Computed values

| compound | symmetry | system | method | remark | result | observed |
|---|---|---|---|---|---|---|
| TaNbN2 | Imm2 | - | PBEsol | without LO-TO splitting | highest optical phonon frequency at Γ 601 cm^-1 | - |
| MgZnO2 | R-3m | - | r2SCAN+rVV10 | - | electron effective mass 0.31 m0 | - |
| Ru5Si3 | Pbam | biaxially strained by +1.6% in the (001) plane, cell otherwise fixed | PBEsol | - | energy relative to the unstrained structure 10.92 meV atom⁻¹; ⟨σ_∥⟩ (tension positive) 8.436 GPa | - |
| hcp copper | - | [11-20] axis strained uniaxially by +3% | LDA | - | V/N 11 Å³ per atom | unstrained Cu (Fm-3m): volume 11.79 Å³/atom (293 K, diffraction) |
| PdNi3Si4 | Pm | [001] axis strained uniaxially by +3.6% | r2SCAN | - | V/N 13 Å³ per atom | - |
| HfZr3O8 | Amm2 | under biaxial strain of +0.5% in the (010) plane | HSE06@PBE | - | computed E_g (direct) 6.244 eV | - |
| TiO2 (titanium dioxide) | P3221 | - | PET-OMAD-S (machine-learned potential) | - | V/N 20 Å³ per atom | TiO2 (P42/mnm): volume 10.41 Å³/atom (diffraction) |
| Hf3ZrO8 | I-42m | +2% biaxial strain in the (001) plane, other dimensions held | PBE | - | average nearest-neighbor distance 2.081 Å; shortest O–X distance (X in the first shell) 2.075 Å; maximum first-shell bond length around oxygen 2.100 Å | - |
| Sc2Cr9IrPt2 | Cmcm | - | PBE | - | formation energy from the elements 0.0 eV atom⁻¹ | - |
| NiB (nickel monoboride) | P63/mmc | - | r2SCAN | without LO-TO splitting | highest optical phonon frequency at Γ 1000 cm^-1 | - |
| SnGeSc2Sb2S8 | C222 | biaxially strained by +4.5% in the (001) plane, cell otherwise fixed | PBEsol | - | average nearest-neighbor distance 2.632 Å; shortest Ge–X distance (X in the first shell) 2.659 Å; maximum first-shell bond length around germanium 3.036 Å | - |
| cubic cesium lead bromide | - | +0.75% [001]/[110] shear strain | LAK | - | computed E_g (direct) 2.423 eV | - |
| InAlN2 | P3m1 | - | PET-MAD-S 1.6 (machine-learned potential) | - | V/N 13 Å³ per atom | - |
| WSb | P-6m2 | external pressure of 10 GPa | PBE | - | V/N 18 Å³ per atom | - |
| Sc3InGa2N6 | Cm | +0.75% biaxial strain in the (001) plane | PBEsol | - | V/N 11 Å³ per atom | - |
| VTi3Si4 | Pm | - | PBE | - | formation energy from the elements -0.7 eV atom⁻¹ | - |